We ran PBEsol on trigonal As₅B₂In₄Sb [P3m1] and found that its calculated band gap Eg is 0.00 eV. When rhombohedral HfMg₂O₆P [R3] is calculated with r²SCAN, the mean atomic volume is 11.4 Å^3/atom. When tetragonal AlCrFe₂ [P4/mmm] is calculated with PBEsol, the formation energy is -0.20 eV/atom. When monoclinic Al₇Co₂Mn₂ [C2/m] ((001) plane strained biaxially by -2%) is calculated with PBEsol, the mean atomic volume is 12.9 Å^3/atom. We ran HSE06 on triclinic AsCdGe₂HgP₃ [P1] and found that its calculated band gap Eg is 0.96 eV. We ran r²SCAN+rVV10 on trigonal CaO₆PPd [P312] ((0001) plane strained biaxially by -2.4%) and found that its calculated band gap Eg is 0.00 eV. When Au6In5 [C2/m] (-4.5% uniaxial strain along [100], other dimensions held) is calculated with r²SCAN, the calculated band gap Eg is 0.00 eV. We ran HSE06+D3 on monoclinic As₂OS₂ [C2/m] and found that its mean atomic volume is 19.2 Å^3/atom. When tetragonal Co₂NbPt [P4/mmm] (in the VCo₂Pt lattice) is calculated with r²SCAN, the c12 is 286.3 GPa, the c13 is 221.7 GPa, the c33 is 428.6 GPa, the c44 is 199.3 GPa, the largest atomic spin magnetic moment is 0.726 μB and the Hill-averaged Poisson ratio is 0.277. We ran HSE06 on TiVMo2N2 [Amm2] and found that its calculated band gap Eg is 0.00 eV. We ran HSE06 on TiMoMgC [P63mc] (on the lattice of TiMoInC) and found that its DOS near EF (about ±0.2 eV) is 0.493 states/eV per atom. When rhombohedral La₃O₃Se [R3̄] is calculated with SevenNet-l3i5 (machine-learned potential), the c44 is 36.63 GPa, the Hill-averaged Poisson ratio is 0.299, the longitudinal wave velocity of the polycrystalline aggregate is 4.665 km/s, the shear sound speed (polycrystalline) is 2.499 km/s and the Debye temperature derived from elastic moduli is 293.7 K. We ran HSEsol on tetragonal Fe₃GeO₄ [I4̄2m] (in the Cu₃GeO₄ lattice) and found that its largest atomic spin magnetic moment is 3.314 μB. We ran r²SCAN+rVV10 on tetragonal Cu₃NiZr₁₂ [I4/mmm] and found that its DOS near EF (about ±0.4 eV) is 0.867 states/eV per atom. When monoclinic CdCl₄Ti₂ [C2/m] (in the Ti₂CdBr₄ lattice) is calculated with PBEsol, the Debye temperature derived from elastic moduli is 174.2 K. When cubic Fe₂Ta [Fd3̄m] is calculated with PBEsol, the mean atomic volume is 12.6 Å^3/atom. We ran PET-OMAD-S (machine-learned potential) on monoclinic Ag₅Cu₃ [P2/m] and found that its bulk modulus B is 126 GPa. We ran r²SCAN+rVV10 on trigonal S₂Se₆VZr₃ [P3m1] and found that its total magnetic moment per atom is 0.09 μ_B/atom. When monoclinic Pt₂S₂Se₄Ti [Cm] (+3% shear deformation between [100] and [010]) is calculated with rev-vdW-DF2, the calculated minimum direct band gap is 0.377 eV. When monoclinic Ag₄Au₅Mn [P2/m] is calculated with r²SCAN+rVV10 (remark: not the ground state), the formation energy is -0.12 eV/atom. When orthorhombic CoMnV₆ [Cmmm] ((010) plane strained biaxially by -0.75%) is calculated with r²SCAN, the length of lattice vector a is 5.763 angstrom, the lattice parameter b is 17.50 angstrom, the cell length c is 5.763 angstrom, the calculated density is 7.193 g cm⁻³, the average nearest-neighbour interatomic distance is 2.496 angstrom and the minimum first-shell distance around Co is 2.512 angstrom. We ran optB86b-vdW on cubic InLiNiZr [P4̄3m] (remark: doubtful: it includes the strain energy of another functional's geometry) and found that its formation energy is -0.25 eV/atom. When Pb2SeTe [R-3m] is calculated with HSE06, the calculated band gap Eg is 0.98 eV. In experiments on PbSe0.5Te0.5 (alloy, Fm-3m), the band gap is 0.3 eV (300 K, optical gap). We ran rVV10 on monoclinic C₈H₁₈N₂Te₄ [C2/m] ((100) plane strained biaxially by +0.75%) (remark: doubtful: the cell isn't fully relaxed) and found that its electron band mass is 1.20 m0. When orthorhombic HgMgS₂ [Pmc2₁] is calculated with SevenNet-l3i5 (machine-learned potential), the G_Hill is 15.67 GPa, the Young's modulus (Voigt–Reuss–Hill average) is 42.30 GPa, the Hill-averaged Poisson ratio is 0.349, the longitudinal wave velocity of the polycrystalline aggregate is 3.760 km/s, the shear sound speed (polycrystalline) is 1.809 km/s and the Debye temperature derived from elastic moduli is 206.9 K. When tetragonal Pd₆SbTa [P4/mmm] is calculated with HSE06, the DOS near EF (about ±0.2 eV) is 0.470 states/eV per atom, the G_Hill is 51.33 GPa, the Young's modulus (Voigt–Reuss–Hill average) is 140.7 GPa, the c11 is 252.1 GPa, the c12 is 159.7 GPa and the c13 is 145.3 GPa. When tetragonal CaGePt₂Si [P4/nmm] is calculated with MACE-MPA-0 (machine-learned potential), the formation energy is -0.89 eV/atom. When monoclinic Pb₂STe₃Zn₂ [C2/m] is calculated with MACE-MPA-0 (machine-learned potential), the lowest zone-center optical phonon frequency (negative if imaginary) is -63.26 1/cm. When monoclinic Hg₂MgSe₃ [Cc] is calculated with PBEsol (remark: doubtful: the gap is so narrow that the bands may be crossed or inverted), the calculated minimum direct band gap is 0.128 eV. We ran rev-vdW-DF2 on monoclinic CuF₃ [C2/m] (+1.5% shear deformation between [010] and [001]) and found that its absorption edge at α = 10 μm⁻¹ is 1.637 eV, its reflectance at 589 nm is 23.71 %, its 589 nm refractive index is 2.601, its imaginary part of the refractive index at 589 nm is 0.818, its 193 nm refractive index is 1.045 and its imaginary part of the refractive index at 193 nm is 0.000. When rhombohedral Al₅As₃N₂ [R3m] is calculated with HSE06, the calculated band gap Eg is 0.00 eV. When Cu2PtAl3 [P4/mmm] is calculated with PBEsol (remark: without LO-TO splitting), the ω_max(Γ) is 346 1/cm.